DFT results

OFR2 run on SnCdPb2Te4 (R3m) finished: formation energy = -0.39 eV/atom
HISS+SOC run on IrTi2 (I4/mmm) (remark: without LO-TO splitting) finished: highest zone-center phonon frequency = 410 cm-1
r2SCAN+D3(BJ) run on CsBeBrCl2 (Cc), +2.4% uniaxial strain along [100] finished: volume = 29.8 Å³/atom
PBEsol run on moissanite-6H (SiC) finished: volume = 10.3 Å³/atom; vs measured: volume = 10.36 Å³/atom (6-layer polytype, diffraction)
MACE-MPA-0 (machine-learned potential) run on Y3RhZn2 (P4/mmm) finished: bulk modulus = 69 GPa
HSE06 run on ordered Zn0.5Cd0.5SnPAs (C2) finished: calculated smallest direct gap = 0.883 eV
PBEsol run on Al2Cu3Mo (P4/mmm) finished: volume = 12.9 Å³/atom
r²SCAN run on PtSbTe (Pmn2_1) finished: volume = 25.1 Å³/atom
PBEsol run on wurtzite ZnSe (P6_3mc), (10-10) biaxial strain, ε = -3% finished: energy relative to the unstrained cell = 15.51 meV/atom, mean in-plane stress, positive in tension = -3.604 GPa
HSE12s run on BaMn2Sb2 (I4/mmm) (remark: not the ground state; doubtful: it relaxed to a cell whose proportions differ from the given one's by over 8%) finished: net magnetic moment = 1.98 μB/atom
HSE06 run on YNi2Ga (R-3m) (remark: without LO-TO splitting) finished: highest zone-center phonon frequency = 248 cm-1
HSE06 run on AlCdNO (Pmc2_1), fixed ZnAlNO cell finished: calculated band gap = 2.51 eV
BEEF-vdW run on Pt2HfS2Se4 (Cm) (remark: doubtful: it relaxed to a cell whose proportions differ from the given one's by over 8%) finished: formation energy = -0.70 eV/atom
SCAN+rVV10 run on CoTi2 (I4/mcm) finished: formation energy = -0.27 eV/atom
PBEsol run on SnPbSeTe (R3m) (remark: doubtful: the gap is so narrow that the bands may be crossed or inverted) finished: calculated band gap = 0.09 eV
PBEsol run on Al6WTaTi4 (C2/m) finished: density of states within about 0.4 eV of the Fermi level = 0.680 states/eV per atom